First-principles data

Formula & Symmetry & System & Theory & Volume per atom [A^3/atom] & measured \\
\hline
HfSnO4 & P-4m2 & - & SevenNet-l3i5 (machine-learned potential) & 11.7 & - \\
Mn2GaAl2Ge & P4mm & +1.6% biaxial strain in the (001) plane & PBE & 15.4 & - \\
Ga4N3As & Pmm2 & - & PET-OMat-S (machine-learned potential) & 14.1 & - \\
Zn3S2Se & P3m1 & at 3 GPa & PBEsol & 19.5 & - \\
wurtzite ZnTe & P63mc & - & bond-order (force field) & 27.4 & volume = 27.59 Å³/atom (diffraction) \\
Fe2S3 & R-3c & - & PBE & 13.8 & - \\
Mo4S5Se3 & P3m1 & -2.4% biaxial strain in the (0001) plane & PBE+D3(BJ) & 17.5 & - \\
Se & C2/m & at 6 GPa & LDA & 20.7 & Se (P21/c) at ambient pressure: volume = 30.13 Å³/atom (diffraction) \\
beta-Sn & - & - & GFN1-xTB (tight binding) & 22.3 & volume = 27.06 Å³/atom (298 K, diffraction) \\
Ti3N2O3 & Cm & +1% biaxial strain in the (010) plane & PBE & 11.8 & - \\
TaNbP2 & C2 & -1% biaxial strain in the (010) plane & PET-OMat-S (machine-learned potential) & 15.9 & - \\
PbSnHfTiO6 & F-43m & - & PBEsol & 12.9 & - \\
KI & Fm-3m & - & r²SCAN & 44.6 & volume = 44.09 Å³/atom (diffraction) \\
MoNi4 & I4/m & - & PBE & 11.7 & volume = 11.66 Å³/atom (diffraction) \\
HfSi2Ge3 & P3m1 & - & PBEsol & 23.4 & - \\
CdSn2O3 & C2/m & -2.4% uniaxial strain along [010] & PET-OMAD-S (machine-learned potential) & 17.4 & - \\